DFT results

Crystal	Symmetry	Functional	Remark	Enthalpy of formation [eV/atom]	lab value
A15 trichromium silicide	-	LDA	doubtful: it includes the strain energy of another functional's geometry	-0.39	formation enthalpy = -33.7 kcal/mol (298 K)
ZrSnSe4 (zirconium tin selenide)	P2/m	LDA	doubtful: it includes the strain energy of another functional's geometry	-0.78	-
2H-Si0.5Ge0.5	-	SCAN	doubtful: it includes the strain energy of another functional's geometry	0.05	-
wurtzite GaP	P63mc	GGA-PBE	-	-0.42	GaP (F-43m): formation enthalpy = -100 kJ/mol (298 K, thermochemical tables)
Co2ZrSi2 (cobalt zirconium silicide)	I4/mmm	PET-OMat-S (machine-learned potential)	-	-0.80	-
orthorhombic copper germanium selenide	-	PBE+D3(BJ)	doubtful: it includes the strain energy of another functional's geometry	-0.19	formation enthalpy = -174.5 kJ/mol (298 K, EMF)
GaAlIn2Se2Te2	Pm	PBE+D3(BJ)	-	-0.38	-
La4Hf3O12 (lanthanum hafnium oxide)	R-3	r²SCAN	doubtful: it includes the strain energy of another functional's geometry	-3.89	-